Simulation summary

Ba2CaB2Se5S (P1) by DFT (r2SCAN) => formation energy per atom -1.41 eV per atom
La2Ag3Cu (Cm, #8) by DFT (r2SCAN) => atomic volume 23.3 Å³/atom
cobalt(II) sulfide (F-43m, #216) by DFT-PBEsol => near-Fermi-level density of states (DOS, window half-width ≈ 0.4 eV) 1.017 states/eV per atom, highest zone-center phonon frequency of the computed cell 413.8 cm-1
Ba2Mg3CdSb4 (C222, #21) by hybrid DFT (HSE06) => calculated energy gap 0.63 eV
Rb2As2Cl3F5 (P1, #1) by DFT-PBEsol => density 2.809 g/cc, average nearest-neighbor distance ⟨dNN⟩ 2.153 Å, a-axis length 5.115 Å, length of lattice vector b 7.691 Å, mean nearest-neighbour distance of Cl 2.482 Å
WNb (P21/m, #11) by hybrid DFT (HSE06) => atomic volume 16.6 Å³/atom
CuAl2-type Ta2Ni (I4/mcm, #140) by HSE12 => near-Fermi-level density of states (DOS, window half-width ≈ 0.2 eV) 0.644 states/eV per atom
In5PAs2Sb2 (C2/m, #12) by hybrid DFT (HSE06) => near-Fermi-level density of states (DOS, window half-width ≈ 0.2 eV) 0.376 states/eV per atom
ZrNbSb (I4/mmm, #139), biaxial ε∥ = +2%, (100) plane by DFT-PBEsol => minimum optical phonon frequency ω_min at the Γ point (imaginary modes negative) 82.09 cm-1
TaNbCu3Al3 (P4mm, #99), biaxial ε∥ = +1.5%, (001) plane by DFT-PBEsol (remark: without LO-TO splitting) => highest Γ-point phonon frequency 328 cm-1
BeZnSe2 (R-3m, #166) by hybrid DFT (HSE06) => minimum optical phonon frequency ω_min at the Γ point (imaginary modes negative) -129.5 cm-1
La2Sc3P4As (Imm2, #44) by AM05 => near-Fermi-level density of states (DOS, window half-width ≈ 0.2 eV) 0.132 states/eV per atom
ScBiS3 (R3c) by hybrid DFT (HSE06) => a-axis length 6.828 Å, c 17.81 Å, density 4.852 g/cc, average nearest-neighbor distance ⟨dNN⟩ 2.592 Å, shortest bond length from Sc to its first coordination sphere 2.555 Å, maximum first-shell bond length around scandium 2.625 Å
calcium thioaluminate (R-3m, #166), [1-100]–[0001] shear strain: +3% by PBEsol+D3(BJ) => calculated energy gap 1.64 eV; vs measured: CaAl2S4 (Fddd): optical gap 4.83 eV (at 13 K, by optical absorption, on a single crystal)
Ga3Al3B2Sb8 (R3m, #160) by PBEsol+D3(BJ) (remark: doubtful: it includes the strain energy of another functional's geometry) => formation energy per atom 0.17 eV per atom
Pd2B (Pnnm, #58), biaxial ε∥ = -3.6%, (100) plane by optB88-vdW (remark: without LO-TO splitting) => highest Γ-point phonon frequency 591 cm-1
ordered ZnS0.8Se0.2 (R3m, #160) by PBEsol+D3 => reciprocal of the direction-averaged inverse hole effective mass 0.399 m_e
Au2CdSnSeSTe2 (Cm, #8) by r2SCAN-L => calculated lowest direct band-gap energy E_dir 0.186 eV
Ba2Rh2Zn (R-3m, #166), biaxial ε∥ = -2.4%, (0001) plane by hybrid DFT (HSE06) => atomic volume 32.2 Å³/atom
cubic spinel cadmium indate, biaxial ε∥ = -2.4%, (111) plane by DFT-PBEsol => total energy per atom referenced to zero strain 11.90 meV per atom, avg. in-plane stress (+ = tension) -5.833 GPa
3C-silicon carbide, [110]–[001] shear strain: +0.75% by DFT-PBEsol => minimum optical phonon frequency ω_min at the Γ point (imaginary modes negative) 782.4 cm-1, average ε∞ 7.070, mean long-wavelength refractive index 2.659; vs measured: unstrained SiC (3C, F-43m): electronic permittivity 6.5; unstrained SiC (cubic, F-43m): refractive index 2.6264 (at 691 nm, 300 K, high purity, defect free)
B2Al3As5 (I-4m2, #119) by DFT (r2SCAN) (remark: doubtful) => average ε∞ 9.393, mean long-wavelength refractive index 3.065
BaCaCu2Ag2 (P-3m1, #164) by PET-OMAD-S (machine-learned potential) => bulk modulus B 46 GPa
B1 lead telluride, +1.5% axial strain in the [110] direction by WC => total energy per atom referenced to zero strain 1.118 meV per atom, axial stress under uniaxial loading (tensile positive) 0.705 GPa